When cadmoselite (CdSe) (+1.5% uniaxial strain along [11-20]) is calculated with LDA, the atomic volume is 27.7 Å³/atom. Experimentally, unstrained CdSe (P63mc) has a volume of 28.05 Å³/atom (diffraction).

We ran AM05 on rhombohedral SrNiAuGa (R3m) and found that its atomic volume is 21.1 Å³/atom.

When tetragonal LaRhBN (P4/nmm) is calculated with r²SCAN, the atomic volume is 14.1 Å³/atom.

We ran LDA+U on monoclinic Na$_2$Hf$_2$O$_5$ (C2/m) and found that its atomic volume is 15.5 Å³/atom.

We ran mBEEF on rhombohedral Sc$_2$InSe (R3m) and found that its atomic volume is 22.6 Å³/atom.

When hexagonal YCuP (P$\bar{6}$m2) is calculated with optPBE-vdW, the atomic volume is 17.9 Å³/atom.

When tetragonal Hf$_2$TiNi (P4mm) is calculated with r²SCAN, the atomic volume is 17.6 Å³/atom.

We ran r²SCAN on tetragonal ZnCuSnSiAs$_4$ (I$\bar{4}$) and found that its atomic volume is 22.6 Å³/atom.

We ran PBEsol+D3 on SOCl2 (P21/m) (remark: doubtful: it relaxed to a cell whose proportions differ from the given one's by over 8%) and found that its atomic volume is 22.4 Å³/atom.

We ran PET-MAD-S 1.6 (machine-learned potential) on triclinic Ag$_2$Zn$_2$AlGaTe$_6$ (P1) (at 3 GPa) and found that its atomic volume is 28.4 Å³/atom.

We ran HSE06 on tetragonal Ti$_2$NbB$_2$ (P4/mbm) and found that its atomic volume is 11.9 Å³/atom.

We ran LDA on tetragonal ordered CdSe$_{0.5}$Te$_{0.5}$ (I$\bar{4}$2d) and found that its atomic volume is 30.0 Å³/atom.

We ran rVV10 on trigonal Zr$_4$S$_2$Se$_5$Te (P3m1) and found that its atomic volume is 25.9 Å³/atom.

We ran r²SCAN on tetragonal MgAs$_2$ (I4$_1$22) (at 3 GPa) and found that its atomic volume is 22.7 Å³/atom.

When orthorhombic YRhC$_2$ (Amm2) is calculated with r²SCAN, the atomic volume is 13.3 Å³/atom.

We ran LDA on CaRu2GeAs (I4mm) and found that its atomic volume is 17.3 Å³/atom.